Calculated properties

ReCr8 (I4/mmm) was studied in DFT-LDA, where its DOS within ~0.2 eV of EF equals 0.846 states/eV per atom.

La2Pd2In (P4/mbm) was studied in AM05 (remark: doubtful: it includes the strain energy of another functional's geometry), where its ΔHf equals -0.8 eV atom⁻¹.

MnAlGe (Pmmn) (spin spiral, turn angle 90°) was studied in HISS, where its computed bandgap energy equals 0.0 eV. In experiments on MnAlGe (P4/nmm), the band gap is 0 eV (metallic, no gap).

Within MS1, Pb5HgSSe5 (R3) is found to have a computed bandgap energy of 0.6 eV.

Within PBEsol+DMFT, Ti2Mn2VNiAl2 (P-4m2) is found to have a maximum long-time d-shell magnetic moment in the paramagnetic phase of 2.004 Bohr magnetons, a max. instantaneous d moment of 2.683 Bohr magnetons and a quasiparticle mass enhancement 1/Z of 2.671.

SnSi4C5 (P3m1) was studied in hybrid DFT (HSE06), where its computed bandgap energy equals 1.5 eV.

Within WC, spinel Ni2GeO4 is found to have a net spin moment of 0.6 μB per atom.

CeCuPb (P6_3/mmc) was studied in SevenNet-0 (machine-learned potential), where its Voigt–Reuss–Hill shear modulus equals 16.19 GPa, its E_VRH equals 44.01 GPa, its C11 equals 97.36 GPa, its C12 equals 65.34 GPa, its C13 equals 45.58 GPa and its C33 equals 43.16 GPa.

VCo3 (Pm-3m) (+2.4% biaxial strain in the (001) plane, other dimensions held) was studied in TM, where its DOS within ~0.2 eV of EF equals 0.775 states/eV per atom, its average vF equals 2.723 10⁵ m/s, its total energy per atom referenced to zero strain equals 23.54 meV per atom and its mean in-plane stress σ∥ (positive = tensile) equals 13.73 GPa.

Within WC, Ba4YSbS8 (Cmmm) is found to have a computed min. direct gap of 0.389 eV.

BaSc2Te4O12 (P-1) was studied in MACE-MPA-0 (machine-learned potential), where its B0 equals 35 GPa.

BaPbAl4Se4Te4 (C222) was studied in HSE12, where its computed min. direct gap equals 3.025 eV and its optical transition energy (median) equals 5.712 eV.

ZrWCoSi2 (I-4m2) was studied in DFT-LDA (remark: doubtful: it includes the strain energy of another functional's geometry), where its ΔHf equals -0.4 eV atom⁻¹.

Within DFT (r2SCAN), Fe2Rh3Pt2Ni (Pmm2) (on the lattice of Fe2Co3Pt2Ni) is found to have a net spin moment of 1.3 μB per atom.

Within SevenNet-0 (machine-learned potential), Pb2SiO4 (Pnma) (external pressure of 5 GPa) is found to have an average volume per atom of 15 Å^3/atom. Measurements on Pb2SiO4 (C2) at ambient pressure find a volume of 16.01 Å³/atom (diffraction).

Within DFT (r2SCAN), SrMoTeO6 (P312) is found to have a frequency of the lowest Γ-point optical mode (negative values denote imaginary frequencies) of -204.2 cm-1.